HSE06 gives Pb2SnSe3 (P-3m1) (external pressure of 2 GPa) a calculated band gap of 0.38 eV. As measured, Pb2SnSe3 (alloy, Fm-3m) has a band gap of 0.1 eV (film, doped, 2 K, infrared Landau-level magneto-spectroscopy).
PBE0 gives KAgBr2 (P-3m1) (at 3 GPa) a calculated band gap of 3.87 eV.
LDA gives Fe5Ni3 (Cmmm) (+1.2% biaxial strain in the (100) plane) (remark: doubtful) a longest distance from Fe to its first shell of neighbours of 2.471 Å and a strain normal to the (100) plane of -0.552 %.
PBE gives Sr2HfSnO6 (I4/m) (remark: doubtful) a hole mass (harmonic mean over directions) of 2.211 m_e.
PET-MAD-S 1.6 (machine-learned potential) gives W5GeSi2 (Ima2) (+2.4% biaxial strain parallel to (100)) a volume of 14.9 Å³/atom.
PBE0@PBE gives α-Si3N4 ((0001)-plane biaxial strain: +2.4%, cell clamped out of plane) a calculated band gap of 6.51 eV. Experiment gives unstrained Si3N4 (P31c) an optical gap of 5.6 eV (powder, diffuse reflectance edge).
r²SCAN predicts that HfZrTi2N4 (Pmmm) (+1.6% biaxial strain parallel to (010)) (remark: without LO-TO splitting) has a top optical phonon of 589 cm-1.
optB88-vdW gives MnCoNi6 (P4/mmm) (+0.8% biaxial strain parallel to (001)) a calculated band gap of 0.00 eV.
PBE predicts that Zr6MnTe2 (P-62m) has a volume of 21.4 Å³/atom.
HSE06@PBE predicts that an ultrathin sheet of CdHgBr4 has an ionization energy of 7.71 eV.
MACE-MPA-0 (machine-learned potential) predicts that KSrZrNbO6 (P42/mmc) has a shear modulus (Hill average) of 88.79 GPa, a Young's modulus (Hill average) of 223.3 GPa, a highest zone-centre vibration of the computed cell of 824.6 cm⁻¹, an energy relative to the F-43m order of 10.68 meV/atom, a Poisson's ratio (Hill average) of 0.257 and a longitudinal speed of sound in a polycrystal of 7.533 km/s.
PBE gives an ultrathin sheet of RhO2 (ε_biax = +2% in plane) a density of states within about 0.2 eV of the Fermi level of 1.023 states/eV per atom, an energy relative to the unstrained cell of 11.67 meV/atom and a mean in-plane stress, positive in tension of 3.289 N/m.
PBE predicts that MgCd2ZnO4 (P3m1) (remark: doubtful: it includes the strain energy of another functional's geometry) has an energy of formation of -1.39 eV/atom.
mBJ gives MgTiO3 (P4mm) (remark: doubtful) a mean electron mass of 1.41 m_e.
PBEsol gives CoZnTe2 (R3m) (-3% uniaxial strain along [1-100]) a density of states within about 0.2 eV of the Fermi level of 0.707 states/eV per atom, a mean Fermi velocity of 3.542 10⁵ m/s, a spin polarisation near the Fermi level of -13.23 %, a largest spin moment on one atom of 1.212 μB, an energy relative to the unstrained cell of 3.593 meV/atom and a uniaxial stress, positive in tension of -1.385 GPa.
PBE predicts that Sc2PbZrO6 (P4/mmm) (remark: doubtful) has a mean electron mass of 0.45 m_e.
PBE+D3(BJ) gives PtSSe (P3m1) (-2% [1-100] uniaxial strain) a lattice constant a of 3.627 Å, a lattice constant c of 19.07 Å, a density of 9.239 g/cm³, a mean distance to the nearest neighbour of 2.441 Å, a shortest distance from S to its first shell of neighbours of 2.400 Å and a longest distance from S to its first shell of neighbours of 2.428 Å.
PBEsol gives Au3CuSn4 (P2/m) a lattice constant a of 5.439 Å, a lattice constant b of 4.308 Å, a lattice constant c of 7.354 Å, a density of 10.88 g/cm³, a mean distance to the nearest neighbour of 2.730 Å and a β of the conventional cell of 90.51 °.
PBEsol predicts that Cd2Zn2S3Se (P3m1) has a lattice constant a of 3.976 Å, a lattice constant c of 13.26 Å, a density of 4.855 g/cm³, a mean distance to the nearest neighbour of 2.406 Å, a shortest distance from Zn to its first shell of neighbours of 2.317 Å and a longest distance from Zn to its first shell of neighbours of 2.435 Å.
PBEsol gives ZrGe2N4 (R3m) a volume of 11.3 Å³/atom.
SevenNet-0 (machine-learned potential) gives Li2H (P-3m1) a volume of 12.0 Å³/atom.
LDA predicts that MgVAsO6 (Cm) has a calculated smallest direct gap of 2.145 eV.
PBEsol predicts that GdScO3 (Pnma) (-0.8% uniaxial strain along [010]) has a lattice constant a of 5.739 Å, a lattice constant b of 7.846 Å, a lattice constant c of 5.464 Å, a density of 6.755 g/cm³, a mean distance to the nearest neighbour of 2.117 Å and a shortest distance from Gd to its first shell of neighbours of 2.247 Å. Experimentally, GdScO3 (orthorhombic perovskite, Pnma) has a = 5.481, c = 7.929 Å (Pbnm setting, on the paper's own axes). Experimentally, unstrained GdScO3 (perovskite, Pnma) has a density of 6.638 g/cm³ (from unit-cell volume).
LDA gives Si2GeC (P-4m2) (+1.6% [110] uniaxial strain) a density of states within about 0.2 eV of the Fermi level of 0.203 states/eV per atom, a mean Fermi velocity of 4.950 10⁵ m/s, an energy relative to the unstrained cell of 1.660 meV/atom and a uniaxial stress, positive in tension of 2.349 GPa.
MACE-MPA-0+D3(BJ) (machine-learned potential) gives GeSiS4 (I-4) a shear modulus (Hill average) of 20.45 GPa, a Young's modulus (Hill average) of 50.47 GPa, an elastic constant C11 of 56.07 GPa, an elastic constant C12 of 5.53 GPa, an elastic constant C13 of 28.71 GPa and an elastic constant C33 of 55.99 GPa.
PET-MAD-S 1.6+D3(BJ) (machine-learned potential) gives Sc4YN5 (I4/mmm) an elastic constant C44 of 157.9 GPa, a Poisson's ratio (Hill average) of 0.167, a longitudinal speed of sound in a polycrystal of 9.137 km/s, a transverse speed of sound in a polycrystal of 5.779 km/s and an elastic Debye temperature of 829.8 K.
PBE gives MgSnV2O8 (Amm2) an energy of formation of -1.92 eV/atom.
PBEsol gives YScAl2N4 (R-3m) an energy of formation of -1.52 eV/atom.
MACE-MPA-0 (machine-learned potential) gives LaYSc2O6 (I-42m) a lowest optical phonon at the zone centre (negative if imaginary) of -210.2 cm⁻¹.
PBEsol gives TiSiO4 (I-4) (remark: doubtful) a mean distance from the Ti site to its 4 nearest neighbours of 1.797 Å.
optB88-vdW gives Mo2Ta2S7Se (P3m1) (remark: doubtful: it includes the strain energy of another functional's geometry) an energy of formation of -1.06 eV/atom.
PBE predicts that TiTaWAl9 (Fmm2) has a density of 5.818 g/cm³, a mean distance to the nearest neighbour of 2.696 Å, a lattice constant a of 5.420 Å, a lattice constant b of 8.493 Å, a lattice constant c of 16.26 Å and a mean distance from the W site to its 12 nearest neighbours of 2.810 Å.